In5Bi3 (I4/mcm): theory against experiment

Band gap: expt.: 0 eV (a metal, no gap) | calculated: PBEsol 0.00 eV; PBE 0.00 eV; LDA 0.00 eV; optB88-vdW 0.00 eV; rSCAN 0.00 eV; r²SCAN+rVV10 0.00 eV; PBE+D3 0.00 eV; r2SCAN 0.00 eV; r²SCAN+SOC 0.00 eV
Lattice constant c: expt.: 12.68 Å (X-ray powder diffraction) | calculated: r2SCAN 13.11 Å; LDA 12.77 Å
Lattice constant a: expt.: 8.544 Å (X-ray powder diffraction) | calculated: LDA 8.227 Å; r2SCAN 8.404 Å; PBE 8.426 Å
Superconducting temperature: expt.: 4.1 K (tetragonal) | calculated: PBEsol+SOC, by McMillan's formula 3.8 K; PBEsol+SOC 3.7 K; PBEsol+SOC, by Allen and Dynes formula 4.1 K